Calculated properties

GaZn₂NaSe₄ (I4̄2m, no. 121); DFT-r2SCAN; density 4.54 g/cm³; energy above competing phases 48 meV/atom; cohesive energy 3.01 eV/atom
Zr2Ga3 (Fdd2); DFT-r2SCAN; energy of formation -0.69 eV per atom
Li2PdH2 (I4/mmm); DFT-r2SCAN; resistivity at 300 K 10.7 μΩ cm
GdCsS₄ (P4/nbm, no. 125), temperature: 300; DFT-HSE06; share of the heat-carrying phonons' scattering that is by four-phonon collisions at 300 K by the Boltzmann equation in HSE06 11.0 %; free path beyond which half of the heat is carried at 300 K by the Boltzmann equation in HSE06 15.6 nm
Cd₂OSe (I4̄2d, no. 122); DFT-HSE06; computed band gap 0.84 eV
Zn₂Pd₆Y₃ (Im3̄m, no. 229); DFT-r2SCAN; net moment 0.00 μB per atom
ordered Cd₀.₅Zn₀.₅Te (I4̄2d, no. 122); Boltzmann equation in r2SCAN+rVV10; share of the lattice thermal conductivity that is tunnelling between modes at 300 K by the Boltzmann equation in r2SCAN 2.06 %; ratio of the best direction's lattice thermal conductivity to the worst's at 300 K by the Boltzmann equation in r2SCAN 1.09; lattice thermal conductivity in its worst direction at 300 K by the Boltzmann equation in r2SCAN 5.08 W/(m K); mean width of the phonons, as a share of their frequency, at 300 K by the Boltzmann equation in r2SCAN 1.50 %; mean lattice thermal conductivity in r2SCAN with dispersion forces at 300 K 5.38 W/(m K) [measured: Cd0.5Zn0.5Te (alloy, F-43m): thermal conductivity 2.473 W/(m K) (295 K, photopyroelectric diffusivity and effusivity)]
RhAs₂O₆ (P4₂/mnm, no. 136); DFT-r2SCAN; bulk modulus 219 GPa
wolframite indium orthoniobate; r2SCAN+rVV10; volume 12.0 Å³ per atom [measured: volume 11.96 Å³/atom (diffraction)]
Zn3SeS2 (Cc); Boltzmann equation in r2SCAN; ratio of the best direction's lattice thermal conductivity to the worst's at 300 K by the Boltzmann equation in r2SCAN 1.17; lattice thermal conductivity in its worst direction at 300 K by the Boltzmann equation in r2SCAN 16.52 W/(m K); mean width of the phonons, as a share of their frequency, at 300 K by the Boltzmann equation in r2SCAN 1.48 %; mean lattice thermal conductivity in r2SCAN at 300 K 17.9 W/(m K)
Hf₅ScN₅ (C2/m, no. 12); DFT-r2SCAN; density 12.12 g/cm³; energy above competing phases 32 meV/atom; cohesive energy 7.25 eV/atom; states at Fermi level 0.34 per eV per atom
Bi₃Se₄ (R3̄m, no. 166); r2SCAN+rVV10; density 7.67 g/cm³; energy above competing phases 75 meV/atom; cohesive energy 2.96 eV/atom; states at Fermi level 0.373 per eV per atom
ν-dysprosium orthoborate (P1̄, no. 2); DFT-r2SCAN; lattice thermal conductivity along a at 300 K by the Boltzmann equation in r2SCAN 3.53 W/(m K); lattice thermal conductivity along b at 300 K by the Boltzmann equation in r2SCAN 3.26 W/(m K); lattice thermal conductivity along c at 300 K by the Boltzmann equation in r2SCAN 3.59 W/(m K); free path beyond which half of the heat is carried at 300 K by the Boltzmann equation in r2SCAN 21.5 nm; mean lattice thermal conductivity with one isotope of each element at 300 K by the Boltzmann equation in r2SCAN 3.24 W/(m K); share of the heat-carrying phonons' scattering that is by four-phonon collisions at 300 K by the Boltzmann equation in r2SCAN 8.2 %
GaCoMnV (F4̄3m, no. 216), non-spin-polarized; DFT-r2SCAN; volume 11.5 Å³ per atom
ZnZr₂(102) slab (I4/mmm, no. 139); r2SCAN+rVV10; surface energy 2.04 J/m²
CuNb₂Si₂ (P4/mbm, no. 127); DFT-r2SCAN; energy of formation -0.40 eV per atom